* Y2MnPt3Ga4 in P-4m2, #115: PBEsol lattice constant a 4.013 Å, c-axis length 11.02 Å
* strontium triarsenide in C2/m, #12: r2SCAN lattice constant a 9.653 Å, unit-cell parameter b 7.723 Å, c-axis length 5.936 Å; vs measured: a = 9.61 Å (quoted crystal data, on the paper's own axes)
* Ga2Al4P3As3 in Pm, Sn substituting for As (site 3 of 3), 1 in 6: r2SCAN lattice constant a 6.824 Å, unit-cell parameter b 3.956 Å, c-axis length 9.812 Å, mean dopant-site bond length (CN = 4) 2.583 Å, per-atom volume change ΔV/V0 2.252 %
* Ag3NO3Se in R3c, Ge substituting for O, 1 in 12: r2SCAN lattice constant a 8.383 Å, c-axis length 11.99 Å, average distance from the impurity site to its closest neighbour 1.905 Å, per-atom volume change ΔV/V0 4.443 %
* MoReS2Se2 in Pm, #6: r2SCAN+D3(BJ) lattice constant a 5.614 Å, unit-cell parameter b 3.204 Å, c-axis length 6.612 Å, calculated density 7.305 g/cm^3, ⟨dNN⟩ 2.420 Å, cell angle beta (conventional cell) 105.5 deg
* Sn3PtS7Se in Cm, #8, In_Sn (next to 6 S), 1 of 6 replaced: r2SCAN lattice constant a 12.54 Å, unit-cell parameter b 7.473 Å, c-axis length 7.298 Å, mean dopant-site bond length (CN = 6) 2.621 Å, per-atom volume change ΔV/V0 0.457 %
* IrPt in P4/nmm, #129, Rh_Ir, 1 of 16 replaced: r2SCAN lattice constant a 2.742 Å, c-axis length 7.848 Å, mean dopant-site bond length (CN = 12) 2.720 Å, per-atom volume change ΔV/V0 -0.120 %
* ZrTaCSn in P-3m1, #164: r2SCAN lattice constant a 3.322 Å, c-axis length 14.09 Å, calculated density 9.939 g/cm^3, ⟨dNN⟩ 2.433 Å, closest atom–atom distance 2.208 Å
* Pt2NiCu3 in C2/m, Pd substituting for Pt, 1 in 12: r2SCAN lattice constant a 8.611 Å, unit-cell parameter b 2.674 Å, c-axis length 7.247 Å, mean dopant-site bond length (CN = 12) 2.640 Å, per-atom volume change ΔV/V0 -0.121 %
* β-wolfram, Ca_W (12-fold site), 1 of 32 replaced: r2SCAN lattice constant a 5.076 Å, mean dopant-site bond length (CN = 12) 2.919 Å, per-atom volume change ΔV/V0 1.315 %
* SrLaAs2O8 in I-4, #82, Sn_As (site 1 of 2), 1 of 4 replaced: r2SCAN lattice constant a 5.303 Å, c-axis length 11.93 Å, mean dopant-site bond length (CN = 4) 1.957 Å, per-atom volume change ΔV/V0 2.790 %
* Y5CN4 in R-3m, #166: PBEsol lattice constant a 3.441 Å, c-axis length 42.82 Å, calculated density 5.816 g/cm^3, ⟨dNN⟩ 2.438 Å, closest atom–atom distance 2.429 Å
* hexagonal GeSb4Te7 in P-3m1, C substituting for Ge, 1 in 4: r2SCAN+rVV10 lattice constant a 4.261 Å, c-axis length 24.06 Å, mean dopant-site bond length (CN = 6) 2.913 Å, per-atom volume change ΔV/V0 -0.539 %
* wurtzite zinc telluride, Ca_Zn, 1 of 18 replaced: r2SCAN lattice constant a 4.351 Å, c-axis length 7.162 Å, mean dopant-site bond length (CN = 4) 2.966 Å, per-atom volume change ΔV/V0 2.688 %
* CrPdAs in P-62m: PBEsol lattice constant a 6.477 Å, c-axis length 3.648 Å, calculated density 8.770 g/cm^3, ⟨dNN⟩ 2.459 Å, closest atom–atom distance 2.414 Å
* SnSi2Ge3 in Pm, #6: PBEsol lattice constant a 7.025 Å, unit-cell parameter b 4.057 Å, c-axis length 9.918 Å